Computed values

SnSi3 [Cm], -1.5% biaxial strain in the (001) plane
functional: HSE06
calculated energy gap: 0.7 eV

Ta-Co-Ru compound TaCo2Ru [P4/mmm]
functional: PBEsol
density of states N(E) averaged over approximately EF ± 0.4 eV: 1.061 states/eV per atom
highest zone-center phonon frequency of the computed cell: 270.7 cm⁻¹
energy relative to the composition-weighted average of TaCo3 and TaRu3 in their Pm-3m forms: 10.41 meV per atom

tin silicide (SnSi7) [R3], +3% biaxial strain in the (0001) plane
functional: PBEsol
atomic volume: 20 Å³/atom

Mg-Sc-Rh compound MgScRh [P-62m]
functional: r2SCAN+rVV10
remark: doubtful: it includes the strain energy of another functional's geometry
heat of formation: -0.6 eV atom⁻¹

KSr2NSe [P4/mmm]
functional: PET-OMAD-S (machine-learned potential)
lowest zone-centre optic mode frequency (negative when imaginary): -60.44 cm⁻¹

La2PBr2 [C2/m]
functional: vdW-DF-cx
atomic volume: 31 Å³/atom

magnesium tin selenide (MgSnSe2) [R-3m]
functional: PET-OMAD-S (machine-learned potential)
G_VRH: 27.59 GPa
modulus of elasticity (Hill average): 71.22 GPa
elastic constant C11: 89.11 GPa
elastic constant C12: 34.27 GPa
elastic constant C13: 45.24 GPa
elastic constant C33: 82.74 GPa

magnesium yttrium gallium silicide (Mg2Y6Ga3Si) [I4mm], -0.8% biaxial strain in the (001) plane
functional: HSE06
atomic volume: 24 Å³/atom

SbNbO4 [Cmc2_1]
functional: HISS
calculated energy gap: 3.8 eV
expt.: SbNbO4 (Pna21): band gap = 3.1 eV (powder)

Sc-Hf-Al compound ScHfAl4 [F-43m]
functional: HSE06
bulk modulus K: 109 GPa

delafossite silver gallate [R-3m]
functional: r2SCAN
atomic volume: 12 Å³/atom
expt.: AgGaO2 (Pna21): volume = 13.59 Å³/atom (293 K, diffraction)

L12 PtPd3 [Pm-3m]
functional: r2SCAN
lowest zone-centre optic mode frequency (negative when imaginary): 133.8 cm⁻¹

LiAsF6 [Fm-3m]
functional: DD-PBE0
calculated energy gap: 13.0 eV

Cr-Ni-Pd compound CrNi2Pd [P4/mmm]
functional: r2SCAN+rVV10
atomic volume: 12 Å³/atom

calcium magnesium dioxide [Pmmn]
functional: PBEsol
static relative permittivity: 24

NiAs-type aluminium arsenide
functional: GFN1-xTB (tight binding)
remark: doubtful: it relaxed to a cell whose proportions differ from the given one's by over 8%
lowest zone-centre optic mode frequency (negative when imaginary): 117.0 cm⁻¹

zirconium niobium vanadium nitride (ZrNbVN3) [P6_322]
functional: HISS
net magnetization: 0.1 μB per atom

cesium strontium cadmium chloride (Cs2SrCdCl6) [Fm-3m], +1.6% biaxial strain in the (110) plane
functional: mBEEF
E(ε) − E(0): 1.913 meV per atom
average in-plane normal stress (+ tensile, − compressive): 0.668 GPa

Y-Cu-Al compound YCu3Al2 [P6/mmm]
functional: BEEF-vdW
atomic volume: 16 Å³/atom

Fr2NbOF5 [I4mm]
functional: DD-r2SCANH
calculated energy gap: 9.2 eV

copper zirconium nitride (CuZr2N) [R3m]
functional: PBEsol
heat of formation: -0.9 eV atom⁻¹

Zr-Pd-Zn compound ZrPd2Zn [I4/mmm]
functional: MACE-MPA-0 (machine-learned potential)
lowest zone-centre optic mode frequency (negative when imaginary): 118.6 cm⁻¹

rutile-type zirconium oxide, +2% biaxial strain in the (001) plane
functional: r2SCAN
calculated min. direct gap: 4.039 eV
expt.: unstrained ZrO2 (monoclinic, P21/c): smallest direct gap = 5.3 eV (electron energy loss spectroscopy)

Ti-W-Al compound Ti3WAl4 [C2/m]
functional: LDA
density of states N(E) averaged over approximately EF ± 0.2 eV: 0.719 states/eV per atom